Li2CrO4 (R-3): theory against experiment

Volume. Measurements give 12.68 Å³/atom (diffraction). Calculations give 12.45 Å³/atom with r²SCAN+U and 12.45 Å³/atom with r2SCAN.

Density. In the lab it is 2.426 g/cm³ (phenacite structure). Calculations give 2.47 g/cm³ with r²SCAN+U and 2.47 g/cm³ with r2SCAN.

Lattice constant a. Measurements give 14.005 Å (phenacite structure, X-ray diffraction). Calculations give 13.99 Å with HSE06.